Computed values

Compound  Space group  System  Method  Remark  Result  observed
monoclinic ZrBr₂I₂  C2/c  neutral Br interstitial (Brᵢ), 30-atom supercell  rVV10  -  total spin moment per cell 1 μB; max. atomic spin moment ms 0.309 μB  -
ZnAl  P4/mmm  Cd substituting for Zn, 1 in 16  DFT (PBEsol)  -  density of electronic states g(E) within roughly 0.4 eV on either side of the Fermi level 0.327 states/eV per atom  -
Sc2CrC2  C2/m  (001) surface, 22.0 Å film  hybrid DFT (HSE06)  -  density of electronic states g(E) within roughly 0.2 eV on either side of the Fermi level 0.414 states/eV per atom  -
orthorhombic Co₃B (tricobalt boride)  Pnma  -  PET-OMat-S (machine-learned potential)  -  formation energy -0.2 eV atom⁻¹  -
Ta7Cr  R-3m  neutral Ta vacancy (site 1 of 3), 32-atom cell, Cr-rich  PET-OMat-S (machine-learned potential)  -  formation enthalpy 3.1 eV  -
tetragonal Li₂PbGeSe₄  I-42m  neutral Pb-on-Se antisite (Pb_Se), 32-atom host supercell, chemical potentials taken from the elemental phases  DFT (PBEsol)  -  formation enthalpy 2.3 eV  -
trigonal V₂PdAgS₄  P-3m1  -  PET-OMat-S (machine-learned potential)  -  shear modulus (VRH average) 37.78 GPa; E_Hill 100.0 GPa; elastic stiffness constant C11 134.6 GPa; elastic stiffness constant C12 46.08 GPa; elastic stiffness constant C13 60.25 GPa; elastic stiffness constant C33 312.7 GPa  -
CoNi3Cu2  P4mm  (110) surface, 3.5 Å film  DFT (LDA)  -  density of electronic states g(E) within roughly 0.2 eV on either side of the Fermi level 1.467 states/eV per atom; max. atomic spin moment ms 1.820 μB  -
monoclinic Cd₅ZnSe₄Te₂  Cm  neutral vacant Cd site (Va_Cd) (site 4 of 5), 36-atom host supercell, chemical potentials taken from the elemental phases  hybrid DFT (HSE06)  doubtful: it includes the strain energy of another functional's geometry  formation enthalpy 4.1 eV  -
orthorhombic Cu₄CaCdSi₂Te₈  Amm2  -  GAM  -  hole eff. mass (directional harmonic avg.) 0.233 m_0  -
orthorhombic SrLaAu₃ (001)  Cmcm  d_slab = 9.1 Å  HSEsol  doubtful: it includes the strain energy of another functional's geometry  surface energy γ 0.9 J/m²  -
HfCoNiGa  F-43m  (110) surface, 4.2 Å film  DFT (r2SCAN)  doubtful  density of electronic states g(E) within roughly 0.2 eV on either side of the Fermi level 0.561 states/eV per atom  -
orthorhombic CaIrO₃ (calcium iridate)  Pnma  -  DFT (r2SCAN)  -  lattice parameter a 5.634 angstrom; b-axis lattice constant 7.641 angstrom; c 5.289 angstrom; ρ_calc 8.176 g/cm3; mean distance to the closest neighbouring atom 2.063 angstrom; shortest nearest-neighbor distance 2.007 angstrom  a = 5.593, b = 7.677, c = 5.35 Å (295 K, synchrotron powder XRD, on the paper's own axes)
LaTaN2O  Pbcm  (010) surface, 8.4 Å film  DFT (r2SCAN)  -  surface energy γ 1.5 J/m²  -
ZrTaV2Ge2  P4mm  Hf substituting for Zr, 1 in 4  hybrid DFT (HSE06)  -  substitution energy E_sub 0.2 eV  -
monoclinic CuWO₄ (copper tungstate)  P2₁/c  (001) surface plane, d_slab = 5.3 Å  DFT (PBEsol)  not the ground state  net magnetization 0.2 μB per atom  -